Compound, Space group, Functional, Result, experimental value
triclinic K3V5O10 (potassium vanadium oxide), P1, DFT-PBE, cell volume per atom 13 Å³/atom, -
hexagonal LaAuSi (lanthanum gold silicide), P-6m2, DFT-r2SCAN, cell volume per atom 23 Å³/atom, -
monoclinic Na2La2O2I5, C2/m, DFT-r2SCAN, net magnetization 0.0 μ_B/atom, -
orthorhombic CuAlS2 (copper aluminum sulfide), Pna21, DFT-r2SCAN, K_0 87 GPa, "CuAlS2 (I-42d): bulk modulus = 99 GPa (300 K, X-ray diffraction under pressure)"